DFT results

Compound & Space group & Case & Theory & Magnetic moment per atom [μB per atom] & lab value \\
\hline
MnAl (manganese aluminum) & Pm-3m, cubic & (111) biaxial strain, ε∥ = +2%, ε⊥ = 0 & LDA & 0.91 & - \\
Ba2CoSn & R3m, rhombohedral & - & r2SCAN & 0.25 & - \\
FeRh2In & Fm-3m, cubic & - & HSE06 & 1.25 & - \\
CoAlF6 & R-3, rhombohedral & - & SCAN+rVV10 & 0.50 & - \\
MgCu2WO6 & R3, rhombohedral & - & r2SCAN & 0.20 & - \\
V3MoS5Se3 & P3m1 & - & rVV10 & 0.22 & - \\
PbRe2O6 & P-31m, trigonal & - & SOGGA & 0.21 & - \\
Mn2CoGa & F-43m & +1.6% biaxial strain in the (111) plane & MS-PBEl & 2.00 & Mn2CoGa (F-43m): net moment 0.512 μB/atom (at 2 K, by magnetometry, on a single crystal) \\